[PET-MAD-S 1.6+D3(BJ) (machine-learned potential)] ordered RuGe0.25Si0.75 (R3), ε_biax = +3.6% in the (11-20) plane, all other strains zero: lowest q = 0 optical phonon frequency ν_opt (minus sign if imaginary) = 119.0 cm⁻¹
[PW91] ordered ZrSe0.75S0.25 (Pm-3m) (remark: doubtful): DOS near E_F (about ±0.2 eV) = 0.807 states/eV per atom
[PBEsol] ordered Ge0.75Si0.25 (R3m), +2.4% biaxial strain parallel to (11-20): out-of-plane strain normal to (11-20) = -1.057 %
[PBE] TiO2-II (Pbcn): volume = 10 Å³ per atom; vs experiment: TiO2 (P42/mnm): volume 10.38 Å³/atom (diffraction)
[revTPSS] Sn5Ge3Pb2 (Cm): calculated band gap = 0.0 eV
[PBEsol] zinc blende Sn0.5Ge0.5, +3% biaxial strain parallel to (001) (remark: without LO-TO splitting): ω_max(Γ) = 220 cm⁻¹
[PBE] ZrSi3O8 (P3m1): calculated lowest direct bandgap = 4.524 eV
[MACE-MPA-0 (machine-learned potential)] Cu8O3S (P-42m): volume = 15 Å³ per atom
[rigid-ion Morse (force field)] ordered BaZr0.5Ti0.5O3 (Amm2), +1% biaxial strain parallel to (100) (remark: doubtful): lowest q = 0 optical phonon frequency ν_opt (minus sign if imaginary) = 102.1 cm⁻¹
[MACE-MPA-0 (machine-learned potential)] KLaNb2O6 (P4/mmm) (remark: without LO-TO splitting): ω_max(Γ) = 559 cm⁻¹
[PBE] ordered LiTa0.5Nb0.5O3 (R-3), +2% biaxial strain parallel to (10-10): calculated lowest direct bandgap = 2.839 eV
[PBEsol] PbTi2SnO6 (Fm-3m) (remark: doubtful): conduction-band effective mass = 0.65 m0
[PBE+D3(BJ)] ordered WTiS1.5Se2.5 (P3m1): calculated band gap = 0.0 eV
[optB88-vdW] gray As (R-3m), at 2 GPa, started as C2/m: H − H(Cmce) = -36.23 meV per atom
[PBE] Li2MnGe2 (Imma): lattice parameter a = 4.126 angstrom, b-axis length = 4.141 angstrom, c-axis lattice parameter = 18.98 angstrom
[SevenNet-0 (machine-learned potential)] ordered Cd0.5Hg0.25Zn0.25Se (P3m1) (remark: without LO-TO splitting): ω_max(Γ) = 194 cm⁻¹
[r2SCAN] Au3Cd (Fm-3m) (remark: doubtful): average Fermi velocity = 14.60 10⁵ m/s
[PW91] cubic perovskite cesium lead trichloride: conduction-band effective mass = 0.29 m0
[PBEsol+D3(BJ)] ordered Cd0.5Zn0.5I2, 2D form: E_vac − E_VBM = 5.9 eV
[LDA] SbBN2 (P-3m1), +1.5% uniaxial strain parallel to [0001]: direction-averaged hole mass m_h (harmonic mean) = 0.562 m0
[GLLB-SC] ordered Sn0.2Si0.8C (P3m1): direction-averaged hole mass m_h (harmonic mean) = 0.601 m0
[optB86b-vdW] P (phosphorus) (Cmce), +2.4% biaxial strain parallel to (010) (remark: without LO-TO splitting): ω_max(Γ) = 436 cm⁻¹; vs experiment: unstrained P (orthorhombic A17 black phosphorus, Cmce): highest zone-centre phonon 467 cm⁻¹ (Raman)
[PET-OMAD-S (machine-learned potential)] CaMgZn4As4 (P2/m), -3.6% biaxial strain in the (001) plane, other dimensions held (remark: without LO-TO splitting): ω_max(Γ) = 266 cm⁻¹
[WC] CdMnS2 (Cm): highest spin moment of any atom = 4.169 Bohr magnetons